Simulation summary

Ge2As2Te5 (P-3m1)
functional: CAM-B3LYP
theoretical largest energy gap near the Fermi level: 2.405 eV
theoretical energy gap between occupied and unoccupied states: 2.405 eV

V3Se4 (C2/m)
functional: MACE-MPA-0 (machine-learned potential)
average volume per atom: 18.4 Å3/atom
experimental value: volume 18.24 Å³/atom (diffraction)

chalcopyrite AgInSe2 (I-42d), Na substituting for In, 1 in 8
functional: r²SCAN+rVV10
substitution energy E_sub: 1.23 eV

Hf2CrN3 (P-3m1), Fe substituting for Cr, 1 in 8
functional: HISS
cell spin magnetic moment: 19.32 μ_B
highest spin moment of any atom: 3.128 μ_B

Au5Ag6Ga, (001) thin film, about 12 Å thick ({110} on the underlying tetragonal axes), with In for the outermost Ag
functional: HSEsol
remark: doubtful
near-Fermi-level density of states (DOS, window half-width ≈ 0.2 eV): 0.312 states/eV per atom

ordered In0.25Al0.75As (P-4m2), In_As⁰ center (site 2 of 5), 32-atom cell, from the pure elements
functional: LDA
remark: doubtful: it includes the strain energy of another functional's geometry
defect formation energy: 2.32 eV

Hf3ZrFe4Cu2 (P1)
functional: HSE06
theoretical band-gap energy: 0.00 eV

FeAl (Imma), (001) surface, 12.3 Å film
functional: HSE06
remark: doubtful: the cells may be in different spin or electronic states, so their differences needn't come from the stated change
net magnetization: 1.29 μB/atom